First-principles data

AlGaPAs (space group Pmc21), +1.2% shear strain between [001] and [010] | PET-MAD-S 1.6 (machine-learned potential) | energy relative to the unstrained cell 0.291 meV/atom | shear stress 0.394 GPa
Au2Pb (space group Fd-3m), +1% biaxial strain in the (001) plane | EAM (force field) | lowest optical phonon at the zone centre (negative if imaginary) 43.14 cm⁻¹
YBaPI2 (space group P-6m2), at 6 GPa | r²SCAN+rVV10 | hole mass (harmonic mean over directions) 0.231 m_e
FeCoB₂ (space group I4̄m2, #119) | PBEsol | volume 7.7 Å³/atom
AuCuIn₄ (space group I422, #97) | MACE-MPA-0 (machine-learned potential) | energy of formation -0.08 eV/atom
rock-salt NaBr | PBE | lattice constant a 6.042 Å | density 3.099 g/cm³ | mean distance to the nearest neighbour 3.021 Å | shortest distance from Br to its first shell of neighbours 3.021 Å | longest distance from Br to its first shell of neighbours 3.021 Å; vs observed: a = 5.973 Å (299 K, X-ray diffraction), density = 3.2 g/cm³ (NaCl structure)
Cd₃HgS₃Se (space group Pm, #6), -1.5% uniaxial strain along [001] | PBE+D3 | mean electron mass 0.08 m_e
TlBiS2 (space group R-3m), at 4 GPa | PBE0@PBE | computed smallest direct gap 1.000 eV; vs observed: TlBiS2 (R-3m) at ambient pressure: band gap = 0.4 eV
W2MoS4Se2, sheet, -1.5% biaxial strain in its plane | r²SCAN (remark: doubtful) | ionization energy 5.94 eV
TaGeSi (space group P4mm, #99), on the lattice of WGeSi | LDA | density of states within about 0.4 eV of the Fermi level 0.265 states/eV per atom
Ba₃GeS₄ (space group Pm3̄m, #221) | optB88-vdW | computed smallest direct gap 1.450 eV
AlScTa₂O₈ (space group P2, #3) | PBEsol | volume 10.8 Å³/atom
Na₄TeO₅ (space group P1̄, #2), at 4 GPa | PBE | longest distance from O to its first shell of neighbours 2.100 Å | change in volume -5.979 %
MoSeTe (space group P21/m), -0.8% biaxial strain in the (001) plane | LDA | density of states within about 0.4 eV of the Fermi level 0.350 states/eV per atom
K₂PdC₂ (space group P3̄m1, #164), +2.4% uniaxial strain along [0001], other dimensions held | vdW-DF-cx (remark: without LO-TO splitting) | top optical phonon 1756 cm-1; vs observed: unstrained K2PdC2 (P-3m1): highest zone-centre phonon = 1850 cm⁻¹ (powder, Raman)
WMo₂N₃ (space group Cm, #8) | PET-MAD-S 1.6 (machine-learned potential) | bulk modulus 312 GPa